Simulation summary

* Ge8Bi2AsP3 [Pm], on the lattice of Sn8Bi2AsP3: r2SCAN calculated energy band gap 0.00 eV
* Cs2ThI6 (cesium thorium iodide) [Fm-3m]: r2SCAN calculated energy band gap 3.50 eV
* CsCrS2O8 [P-3]: OFR2 calculated energy band gap 2.51 eV
* Pt-Cu-Al compound PtCu5Al4 [P3m1], -1.2% equibiaxial strain in (0001): HSE06 calculated energy band gap 0.00 eV
* Ni8As2P [C2/m]: HSE06 calculated energy band gap 0.00 eV
* NiAs-type niobium monosulfide, pressurized to 5 GPa: HSE12s calculated energy band gap 0.00 eV
* L21 Co2FeIn: HSEsol calculated energy band gap 0.00 eV
* MgCdC2N4 [R-3m], in the unit cell of MgZnC2N4: HSE06 calculated energy band gap 4.28 eV
* phosphorus trifluoride [P63], pressurized to 1 GPa: rev-vdW-DF2 calculated energy band gap 5.75 eV
* K2LiGaF6 (potassium lithium gallium fluoride) [Fm-3m], pressurized to 2.5 GPa: revPBE0 calculated energy band gap 9.98 eV
* CaTiPb2O6 (calcium titanium lead oxide) [P4mm], +0.75% equibiaxial strain in (001): r2SCAN calculated energy band gap 0.96 eV
* Li2Sc2SiS6 [Cc]: HSE06 calculated energy band gap 3.73 eV
* NdCuGa3 [I4mm]: HSE12 calculated energy band gap 0.00 eV
* Au3In2 [Fddd]: r2SCAN calculated energy band gap 0.00 eV
* Bi3InS6 (bismuth indium sulfide) [Cmc21]: HSE06 calculated energy band gap 2.24 eV
* C22H18N4O6S2 [P21/c], +0.5% [100] uniaxial strain: CAM-B3LYP (remark: doubtful: the k-mesh, or the interpolation on it, may be too coarse) calculated energy band gap 4.48 eV
* AlB3As4 [R3m], +3% uniaxial strain along [1-100], other dimensions held: HSE12 calculated energy band gap 0.95 eV
* BaSiP2O8 [C2/m], -0.8% equibiaxial strain in (001): r2SCAN calculated energy band gap 6.25 eV
* Fe-Ir-Zn compound FeIr2Zn [P4/mmm], +3% equibiaxial strain in (001): TPSS calculated energy band gap 0.00 eV
* MnRhP (manganese rhodium phosphide) [P-62m]: rMS-RPBEl calculated energy band gap 0.00 eV
* Co-Ni-Cu compound Co3NiCu2 [Amm2]: AM05 calculated energy band gap 0.00 eV
* Zr3Mn2Pd [P4/mmm]: HSE06 calculated energy band gap 0.00 eV
* VPSe [Immm], +2.25% biaxial strain parallel to (001), zero out-of-plane strain: PBEsol calculated energy band gap 0.00 eV
* orthorhombic SrCuO2, +1% [010] uniaxial strain: HISS (remark: doubtful) calculated energy band gap 1.52 eV [measured: SrCuO2 (Cmcm): optical gap = 1.42 eV (roughly, for light polarised along the Cu–O chains, at 300 K, by optical absorption and photoreflectance, on a single crystal)]
* C6H21AlN3P [Cc]: HSE06+D3(BJ) calculated energy band gap 5.85 eV
* CdZnPbO4 (cadmium zinc lead oxide) [P2/m]: PBEsol calculated energy band gap 0.00 eV
* YPdAl5 [P4/mmm]: HSE06 calculated energy band gap 0.00 eV
* Pb4Cd2Te5Se [C2/m], -1% equibiaxial strain in (001): HSE06 calculated energy band gap 0.35 eV
* HfW4Si3C8 [P3m1]: HSE06 calculated energy band gap 0.00 eV
* PtAlIn [P4/nmm], +2.25% uniaxial strain along [100], other dimensions held: SCAN calculated energy band gap 0.00 eV
* alpha-strontium aluminate, -1% equibiaxial strain in (100): TASK calculated energy band gap 6.93 eV [measured: unstrained SrAl2O4 (P21): band gap = 6.5 eV]
* TlGeTe3 [P21/m], pressurized to 1 GPa: LDA calculated energy band gap 0.00 eV